Computed values

DFT (LDA) gives Cs2 F2 Ga1 H4 Li1 [C2/m] (-1% strain applied along the [001] axis) an electron band mass of 0.54 mₑ.

DFT-r2SCAN gives rock-salt ZrN (+3% (001) biaxial strain) (remark: without LO-TO splitting) a top zone-centre optical mode of 507 cm-1.

LDA (VWN) gives tetragonal WSi2 (-2% strain applied along the [001] axis) a DOS near EF (about ±0.2 eV) of 0.079 states/eV per atom.

SevenNet-0 (machine-learned potential) predicts that Ge4Te3Se [Pm-3m] has a formation energy per atom of -0.12 eV atom⁻¹.

Measurements on Ag3Sn (Pmmn) find a = 2.99, c = 4.81 Å (on the paper's own axes) and a density of 9.83 g/cm³ (aged filings). DFT-PBEsol predicts that orthorhombic Ag3Sn has a length of lattice vector a of 4.769 Å, a lattice parameter b of 5.919 Å, a unit-cell edge length c of 5.146 Å, a ρ of 10.11 g/cm³, an avg. NN distance rNN of 2.921 Å and a min. Sn–1NN distance of 2.935 Å.

DFT-PBE predicts that Cd1 Cu2 O4 Sn1 [P4mm] has a formation energy per atom of -0.66 eV atom⁻¹.

MACE-MPA-0 (machine-learned potential) predicts that As1 Ga3 P2 [P3m1] has an elastic stiffness c44 of 37.26 GPa, a Poisson's ratio νH in the Hill approximation of 0.274, an empirically estimated Vickers hardness of 6.233 GPa, a longitudinal sound velocity vl (polycrystalline) of 5.488 km s⁻¹, a transverse acoustic velocity vT in polycrystalline form of 3.062 km s⁻¹ and an elastic Debye temperature θD of 363.6 K.

PBE+U gives Cs3Mg2NiF9 [P63/mmc] a maximum site-projected spin moment of 1.850 μ_B.

PET-MAD-S 1.6 (machine-learned potential) predicts that Al1 Ga2 Sb3 [P3m1] has a volume per atom of 29.1 Å³/atom.

In the lab, unstrained ZrO2 (P21/c) shows a volume of 11.70 Å³/atom (diffraction). rigid-ion Morse (force field) gives rutile-type ZrO2 [P42/mnm] (+1.2% biaxial strain in the (001) plane) a volume per atom of 13.0 Å³/atom.

DFT-PBEsol gives PbCd5S3Se3 [Cm] a formation energy per atom of -0.53 eV atom⁻¹.

DFT-r2SCAN predicts that ZrW3Si4 [Cmc21] has a formation energy per atom of -0.13 eV atom⁻¹.

PET-OMat-S (machine-learned potential) predicts that Pt2 Si2 Y1 [P4/nmm] has a formation energy per atom of -1.10 eV atom⁻¹.

PET-MAD-S 1.6 (machine-learned potential) predicts that Nb3W3Co6Ag [Cm] has a volume per atom of 13.5 Å³/atom.

Experiment gives unstrained AlSb (F-43m) a volume of 28.86 Å³/atom (diffraction). PET-OMAD-S (machine-learned potential) predicts that wurtzite AlSb [P63mc] (-4.5% biaxial strain in the (0001) plane) has a volume per atom of 27.2 Å³/atom.

DFT-PBE predicts that Ge1 Pd2 Si1 [P4/mmm] (at a pressure of 8 GPa) has a DOS near EF (about ±0.2 eV) of 0.456 states/eV per atom and a mean carrier speed at the Fermi energy of 7.094 10⁵ m/s.

DFT-PBEsol gives Co5 Fe3 [Pmm2] (+1.6% (010) biaxial strain) (remark: doubtful) a DOS near EF (about ±0.2 eV) of 1.639 states/eV per atom, a degree of spin polarisation around EF of 16.80 %, a maximum site-projected spin moment of 1.824 μ_B, an E_strain of 6.618 meV/atom and a mean in-plane normal stress in the tension-positive convention of 6.501 GPa.

PET-OMat-S (machine-learned potential) gives C2 Co1 Ni1 O6 [R-3] a lowest q = 0 optical phonon frequency ν_opt (minus sign if imaginary) of 197.0 cm-1.

In experiments on SrTiO3 (Pm-3m), the smallest direct gap is 3.75 eV (perovskite, ellipsometry). GLLB-SC predicts that tausonite (SrTiO3) has a calculated smallest direct gap of 4.240 eV.

Measurements on unstrained CsCl (Pm-3m) find a band gap of 8.4 eV (approximate, exciton absorption not clearly separated, optical absorption). GW (G0W0 from PBE) predicts that rock-salt CsCl [Fm-3m] (+2% strain applied along the [110] axis) has a calculated E_gap of 7.53 eV.

PBE+U predicts that K2 Mn2 O7 Tb2 [P-3m1] has a formation energy per atom of -2.23 eV atom⁻¹.

When Cl1 Rb1 (phase not stated) is measured, the density is 2.8346 g/cm³ (single crystal, 181 K). DFT-PBEsol gives Cl1 Rb1 [P63/mmc] a ρ of 2.317 g/cm³, an avg. NN distance rNN of 3.205 Å, a length of lattice vector a of 5.552 Å, a unit-cell edge length c of 6.492 Å and a mean distance between the rubidium site and the 4 closest atoms of 3.216 Å.

PET-OMAD-S (machine-learned potential) predicts that GeSi2 [P3m1] has a lowest q = 0 optical phonon frequency ν_opt (minus sign if imaginary) of 69.48 cm-1.

WC gives MgMnTe2 [P-3m1] (remark: not the ground state) a maximum site-projected spin moment of 4.077 μ_B.

DFT-PBEsol gives O6 Sr2 Ti1 Zr1 [P4/mmm] (P4/mmm site ordering, fraction of unlike pairs = 67%) a volume per atom of 12.9 Å³/atom.

CHGNet 0.3.0 (machine-learned potential) predicts that Fe1 O2 Sr1 [P4/mmm] has an elastic stiffness c44 of 26.26 GPa, a Poisson's ratio νH in the Hill approximation of 0.284, a longitudinal sound velocity vl (polycrystalline) of 5.094 km s⁻¹, a transverse acoustic velocity vT in polycrystalline form of 2.796 km s⁻¹ and an elastic Debye temperature θD of 381.4 K.

HSE06@PBE gives perovskite KMgF3 [Pm-3m] (+1% (001) biaxial strain) a calculated E_gap of 9.41 eV.

mBJ gives Hf1 O4 Sn1 [P2/c] a calculated E_gap of 4.79 eV.

HSE06@PBE predicts that Li2TaNbO6 [R-3] (+1.5% uniaxial strain along [0001]) has a calculated E_gap of 4.68 eV.

PET-OMat-S+D3(BJ) (machine-learned potential) predicts that Ba4HfO6 [R-3c] (+1% biaxial strain in the (0001) plane) has a volume per atom of 18.7 Å³/atom.

HSE06@PBE predicts that HfZr3O8 [C2/c] has a calculated E_gap of 6.17 eV.

Experiment gives FeWO4 (P2/c) an ordered moment of 4.75 μB (for Fe, 30 K, neutron powder diffraction). DFT-r2SCAN gives ferberite (FeWO4) [P2/c] (spins ferromagnetic) a DOS near EF (about ±0.4 eV) of 0.400 states/eV per atom, a degree of spin polarisation around EF of -99.21 % and a maximum site-projected spin moment of 3.708 μ_B.